PET-OMat-S (machine-learned potential) gives CdHg2Zn5S8 (Pm) a volume of 22.5 Å³ per atom. DFT (PBEsol) gives a (100)-oriented surface of SnHfO4 (P-421m) (9.7 Å thick film) (remark: doubtful: it includes the strain energy of another functional's geometry) a surface energy of 1.37 J/m². PBE+D3 predicts that Bi4Se2S3Te (Cm) has an electron effective mass of 0.18 electron masses. DFT (PBE) predicts that CoAuAs2 (P-3m1) has a lattice constant a of 3.851 Å, a lattice constant c of 5.348 Å, a density of 9.810 g/cm³, a mean distance to the nearest neighbour of 2.493 Å and a shortest distance between two atoms of 2.433 Å. DFT (LDA) predicts that Ni substituting for Cu in Cu2ZnGeTe4 (I-42m) (1 in 8) has a calculated gap between filled and empty levels of 0.000 eV. DFT (PBEsol) gives the point defect Br_I in B2 potassium iodide (substitution level 1/16) a calculated widest gap near the Fermi level of 3.307 eV and a calculated gap between filled and empty levels of 3.307 eV. Measurements on undoped KI (rocksalt, Fm-3m) find a band gap of 6.2 eV. DFT (PBE) predicts that PtRu2 (Immm) has a lattice constant a of 2.727 Å, a lattice constant b of 3.824 Å, a lattice constant c of 8.278 Å, a density of 15.28 g/cm³, a mean distance to the nearest neighbour of 2.661 Å and a shortest distance between two atoms of 2.650 Å. revPBE+D3(BJ) gives the (100) surface of CeO2 (I41/amd) (4.2 Å film) an electron affinity of 3.98 eV. In the lab, CeO2 (Fm-3m) shows an electron affinity of 4 eV (from conduction band minimum versus vacuum). DFT (PBE) predicts that a (010)-oriented surface of AlGa3P3As (Cm) (7.9 Å thick film) has an ionization energy of 5.37 eV. DFT (r2SCAN) gives a (110)-oriented surface of LaOBiTe2 (P4/nmm) (4.2 Å thick film) (remark: doubtful: the cells may differ in a second way, such as a distortion that only some of them made, so their differences needn't come from the stated change) a surface energy of 0.31 J/m². DFT (PBEsol) gives a (001)-oriented surface of B1 hafnium(III) nitride (11.4 Å thick film) (remark: doubtful: it includes the strain energy of another functional's geometry) a surface energy of 1.68 J/m². hybrid DFT (HSE06) gives the neutral point defect W_Se in W2S3Se (P3m1) (24-site supercell) (remark: doubtful: the step to a band edge, which was taken from another method's bands, may not hold here) a calculated gap between filled and empty levels of 0.000 eV. DFT (PBEsol) predicts that Fe6LiSi2Ge2 (R3m) has a magnetic moment of 0.82 μB per atom. DFT (PBEsol) gives the point defect Pb_Cr in copper(I) chromite (C2/m) (substitution level 1/8) a lattice constant a of 5.228 Å, a lattice constant b of 3.020 Å, a lattice constant c of 5.961 Å, a mean distance from the doped site to its 6 nearest neighbours of 2.337 Å and a change in volume per atom of 7.193 %. DFT (PBEsol) gives the (001) surface of α-ZrSi (Pnma) (7.9 Å film) a work function of 3.96 eV. PET-MAD-S 1.6+D3(BJ) (machine-learned potential) predicts that a (111)-oriented surface of calcium dichloride (Fm-3m) (7.6 Å thick film) has a surface energy of 0.32 J/m². DFT (PBE) predicts that the neutral point defect Va_In (site 2 of 3) in InScN2 (P3m1) (36-site supercell) (remark: doubtful) has a net spin moment of the cell of 0.106 μB and a largest spin moment on one atom of 0.011 μB. PBE+D3(BJ) gives a sheet of magnesium aluminium hydride (P-3m1) (2-layer slab) an electron affinity of 3.18 eV. DFT (r2SCAN) predicts that the neutral point defect Va_Sb in K2Sb2ZrS6 (P-3) (33-site supercell) (remark: doubtful) has a net spin moment of the cell of 1 μB. DFT (PBEsol) gives the point defect Li_Cu in CuNiCo (P3m1) (dopant: Li, 25%) a density of states within about 0.4 eV of the Fermi level of 1.014 states/eV per atom, a spin polarisation near the Fermi level of -64.28 %, a net spin moment of the cell of 8.621 μB and a largest spin moment on one atom of 1.679 μB. DFT (PBEsol) predicts that SiO2 (P21) has a shortest distance between two atoms of 1.610 Å. SevenNet-l3i5 (machine-learned potential) predicts that GeSi2O6 (C2) has a volume of 13.6 Å³ per atom. DFT (PBE) gives the (101) surface of PtAu (P4/mmm) (9.1 Å film) a density of states within about 0.2 eV of the Fermi level of 0.950 states/eV per atom. revTPSS gives a (100)-oriented surface of hafnium silicon selenide (P4/nmm) (3.6 Å thick film) a work function of 4.56 eV. DFT (LDA) gives the (11-20) surface of HfZrC2 (R-3m) (9.9 Å film) a work function of 3.34 eV. HSE06@PBE gives GaAlAs2 (P-4m2) a calculated band gap of 1.57 eV. PET-MAD-S 1.6 (machine-learned potential) gives a (111)-oriented surface of vacancy-ordered double perovskite dicesium tin hexaiodide (20.9 Å thick film) a surface energy of 0.07 J/m². DFT (PBEsol) predicts that a (110)-oriented surface of rock-salt lead monotelluride (11.5 Å thick film) has a mean distance to the nearest neighbour of 3.111 Å, a distance between the film's outermost nuclei of 9.052 Å and a shortest distance between two atoms of 3.058 Å. r2SCAN+D3(BJ) predicts that a sheet of beryllium dichloride (P-3m1) (3-layer slab) (remark: doubtful) has a mean spacing of the layers of 5.730 Å. DFT (PBE) gives a (11-20)-oriented surface of AgPt (P-6m2) (7.0 Å thick film) a density of states within about 0.2 eV of the Fermi level of 0.594 states/eV per atom. DFT (PBE) predicts that the point defect Sn_In in InBP2 (P-4m2) (substitution level 1/8) has a lattice constant a of 3.594 Å, a mean distance from the doped site to its 4 nearest neighbours of 2.520 Å and a change in volume per atom of 0.100 %. DFT (PBEsol) gives a neutral N vacancy in nitratine (NaNO3) (R-3c) (40-atom cell) a mean outward shift of the defect site's first shell of neighbours of -0.362 Å and a largest shift of a host atom of 1.064 Å.